Computed values

| compound | symmetry | measured | functional | volume per atom [Å³ per atom] |
|---|---|---|---|---|
| cesium triborate | No. 19 | volume 13.49 Å³/atom (diffraction) | PBE+D3 | 13.8 |